DFT results

Cs2AgBiBr6 in Fm-3m, on the r2SCAN+rVV10 structure by CAM-B3LYP => calculated band gap 4.56 eV [experiment: band gap 2.19 eV (elpasolite (double perovskite), powder, indirect)]
covellite CuS by LDA => lattice constant a 3.697 Å, lattice constant c 16.009 Å [experiment: a = 3.79 Å (covellite)]
K2Au2SnS4 in P-1, no. 2 by PBEsol => lattice constant a 7.230 Å, lattice constant b 8.198 Å, lattice constant c 9.087 Å, cell angle α 72.19 degrees, cell angle β 83.21 degrees, cell angle γ 69.39 degrees
half-Heusler LiZnN by B3LYP => volume 9.9 Å³ per atom [experiment: volume 9.67 Å³/atom (diffraction)]